Computed values

Q: What does r2SCAN give for Ag6ZnSi (space group Pmm2) (+2.25% equibiaxial strain in (001))?
A: The mean atomic volume is 17.0 Å³/atom.

Task: estimate the LDA result for PbCNi3 (space group Pm-3m) (in the MgCNi3 lattice).
Answer: net magnetic moment μ 0.00 μB per atom

Task: estimate the PBE result for a nanosheet of ordered W0.5Mo0.5O3 (biaxial strain ε∥ = -1.2%) (remark: doubtful).
Answer: work function φ 7.87 eV

Q: What does PBE+D3(BJ) give for ordered W0.5Mo0.5S2 (space group P-6m2)?
A: The mean atomic volume is 17.3 Å³/atom.

Task: estimate the PBE result for a nanosheet of SrBi2Te4.
Answer: ionization energy 5.55 eV

Task: estimate the PBE result for PbTiO2S (space group Amm2) (at p = 8 GPa).
Answer: mean atomic volume 15.0 Å³/atom

Task: estimate the PBEsol result for magnesium tin nitride (space group R-3m) (remark: without LO-TO splitting).
Answer: maximum zone-center phonon frequency (no LO-TO splitting) 585 cm^-1

Task: estimate the SevenNet-0 (machine-learned potential) result for Cs2CuBiF6 (space group P4/mmm).
Answer: Voigt–Reuss–Hill shear modulus 11.80 GPa, Young's modulus E in the Hill approximation 30.16 GPa, C11 87.41 GPa, C12 21.17 GPa, C13 12.87 GPa and C33 13.96 GPa

Task: estimate the LDA result for Cu3Au-type VPt3.
Answer: electronic density of states near the Fermi level (within about 0.2 eV) 1.059 states/eV per atom, average vF 2.721 10⁵ m/s, spin polarization near the Fermi level 72.72 %, Voigt–Reuss–Hill shear modulus 131.0 GPa, Young's modulus E in the Hill approximation 342.1 GPa and C11 421.3 GPa

Task: estimate the PET-OMAD-S+D3(BJ) (machine-learned potential) result for K2Sn2AsSb (space group P3m1) (under uniaxial strain of +2% in the [1-100] direction).
Answer: mean atomic volume 31.4 Å³/atom

Task: estimate the HSE06@PBE result for Li2BiNbO6 (space group R-3).
Answer: calculated direct band gap 3.278 eV

Task: estimate the r2SCAN result for cassiterite (tin dioxide) (initial structure: Imma).
Answer: bulk modulus B 207 GPa
Experiment gives SnO2 (P42/mnm) a bulk modulus of 205 GPa.

Q: What does GFN1-xTB (tight binding) give for Ti3NbN4 (space group P4/mmm)?
A: The mean atomic volume is 8.6 Å³/atom.

Task: estimate the r2SCAN result for Sn2GeSi2 (space group R3m).
Answer: calculated E_gap 0.00 eV

Task: estimate the LDA result for Zr4CdAlC2 (space group P-6m2) (+1.5% equibiaxial strain in (0001)).
Answer: electronic density of states near the Fermi level (within about 0.2 eV) 0.617 states/eV per atom

Task: estimate the GW (G0W0@PBE) result for yttrium indium oxide (space group R32).
Answer: calculated E_gap 4.05 eV
In experiments on YInO3 (P63cm), the band gap is 3.8 eV (powder, diffuse reflectance edge).